We ran SevenNet-l3i5 (machine-learned potential) on HfZr<sub>2</sub>SiN<sub>4</sub> (space group Pmm2) and found that its lowest zone-center optical phonon frequency (negative if imaginary) is -280.5 cm^-1.
We ran AM05 on B1 LaS and found that its bulk modulus is 88 GPa. In experiments on it, the bulk modulus is 89 GPa (powder, synchrotron X-ray diffraction in a diamond anvil cell).